DFT results

| compound | symmetry | measured | theory | remark | formation energy [eV per atom] |
|---|---|---|---|---|---|
| calcium magnesium orthosilicate olivine | - | formation enthalpy = -540.6 kcal/mol (monticellite, 298 K) | PBE+D3 | - | -3.04 |
| Na2Ti2As2O | I4/mmm | - | r2SCAN+D4 | - | -1.44 |
| CsVO3 | Pbcm | - | vdW-DF3-opt2 | - | -2.53 |
| sodium iridate (Na2IrO3) | #12 | - | LDA | - | -1.46 |
| iron(II) pyroborate (Fe2B2O5) | #2 | - | revTPSS | - | -1.68 |
| CsDyCdSe3 | Cmcm | - | r2SCAN+D4 | - | -1.60 |
| Ag2Nb(S2)(P2S6) | #62 | - | optB88-vdW | - | -0.42 |
| beta-Bi2Mo2O9 | - | - | RPBE | - | -1.63 |
| β-uranyl oxide | - | formation enthalpy = -292.6 kcal/mol, or -3.172 eV/atom (β, 298 K, solution calorimetry) | LDA | it relaxed far from the starting structure | -3.16 |
| kyawthuite (bismuth antimonate) | - | - | BLYP | - | -1.27 |
| grossite CA2 | - | formation enthalpy = -950.7 kcal/mol (298 K) | MACE-MPA-0 (a learned potential that was trained on PBE), at its own relaxed structure and not DFT's | - | -3.01 |
| bismuth telluride iodide (BiTeI) | #156 | formation enthalpy = -82.58 kJ/mol, or -0.2853 eV/atom (298 K, EMF data of Aliev and Babanly 2008) | RPBE | it relaxed far from the starting structure | -0.40 |